Computed values

Formula; Space group; System; Theory; Result; experiment
ordered Nb0.5Ta0.5W; P4mm, tetragonal; -; PBEsol; "density of states within about 0.2 eV of the Fermi level 0.596 states/eV per atom; mean Fermi velocity 7.230 10⁵ m/s; shear modulus (Hill average) 104.0 GPa; Young's modulus (Hill average) 274.7 GPa; elastic constant C11 423.4 GPa; elastic constant C12 178.6 GPa"; -
intermetallic Ag3Zn3Sn2; Pm, monoclinic; (010) plane strained biaxially by -0.5%; r2SCAN+rVV10; density of states within about 0.2 eV of the Fermi level 0.284 states/eV per atom; -
WTe2; -; sheet; PBE; density of states within about 0.2 eV of the Fermi level 0.164 states/eV per atom; -
zirconium molybdenum phosphide (ZrMoP2); Imm2, orthorhombic; +1.5% strain along [001], no Poisson relaxation; PBE+rVV10L; "density of states within about 0.2 eV of the Fermi level 0.295 states/eV per atom; energy relative to the unstrained cell 2.739 meV/atom; uniaxial stress, positive in tension 3.635 GPa"; -
ordered NbSe1.5Te0.5; -; 2D form, isotropic in-plane strain of +2%; rev-vdW-DF2; density of states within about 0.2 eV of the Fermi level 0.865 states/eV per atom; -
intermetallic MnCo3; R-3m, rhombohedral; (0001) plane strained biaxially by -1.5%; revPBE; "density of states within about 0.2 eV of the Fermi level 1.118 states/eV per atom; mean Fermi velocity 2.909 10⁵ m/s; spin polarisation near the Fermi level -39.65 %; largest spin moment on one atom 2.813 μB"; unstrained Co0.75Mn0.25 (alloy, Fm-3m): ordered moment 0.6 μB (for Co, average moment)
Ce2SbO2; I4/mmm; on the lattice of Ce2BiO2; PBE; "density of states within about 0.2 eV of the Fermi level 2.079 states/eV per atom; spin polarisation near the Fermi level 93.60 %; largest spin moment on one atom 0.495 μB"; -
VWCN; R3m; +2% uniaxial strain along [0001], other dimensions held; LAK; "density of states within about 0.2 eV of the Fermi level 0.408 states/eV per atom; mean Fermi velocity 4.771 10⁵ m/s"; -
ordered Hg0.5Zn0.5Al3; P4/mmm, tetragonal; (110) plane strained biaxially by +2.4%; WC; density of states within about 0.2 eV of the Fermi level 0.367 states/eV per atom; -
L12 AuCu3; -; at the lattice parameters of PdCu3; r2SCAN; "density of states within about 0.2 eV of the Fermi level 0.263 states/eV per atom; shear modulus (Hill average) 64.01 GPa; Young's modulus (Hill average) 173.9 GPa; elastic constant C11 253.9 GPa; elastic constant C12 180.8 GPa; elastic constant C44 93.16 GPa"; "unstrained AuCu3 (L1_2, Pm-3m): C12 135 GPa (single crystal, 298 K), C44 68 GPa (single crystal, 298 K); unstrained AuCu3 (Pm-3m): C11 190.7 GPa (single crystal); unstrained AuCu3 (fcc, Fm-3m): Young's modulus 114.74 GPa (polycrystal)"
rocksalt lanthanum monotelluride; -; -; r2SCAN; "density of states within about 0.2 eV of the Fermi level 0.677 states/eV per atom; mean Fermi velocity 6.685 10⁵ m/s; shear modulus (Hill average) 23.54 GPa; Young's modulus (Hill average) 62.32 GPa; elastic constant C11 146.5 GPa; elastic constant C12 15.10 GPa"; -
GeSi6C; Pm, monoclinic; +2.4% strain along [010], no Poisson relaxation; GFN1-xTB (tight binding); "density of states within about 0.2 eV of the Fermi level 0.047 states/eV per atom; energy relative to the unstrained cell 5.128 meV/atom; uniaxial stress, positive in tension 3.618 GPa"; -
intermetallic AgCd; P4/mmm, tetragonal; -; LDA; "density of states within about 0.2 eV of the Fermi level 0.247 states/eV per atom; mean Fermi velocity 14.68 10⁵ m/s; shear modulus (Hill average) 22.93 GPa; Young's modulus (Hill average) 64.41 GPa; elastic constant C11 137.6 GPa; elastic constant C12 86.57 GPa"; -
TaNbAsP; Imm2; -; r2SCAN; density of states within about 0.2 eV of the Fermi level 0.136 states/eV per atom; -
Li2ZrMoO4; P-6m2; -1.5% biaxial strain in the (0001) plane; PBE; density of states within about 0.2 eV of the Fermi level 0.570 states/eV per atom; -
IrNiGeSi; Pm, monoclinic; -; PBEsol; density of states within about 0.2 eV of the Fermi level 0.355 states/eV per atom; -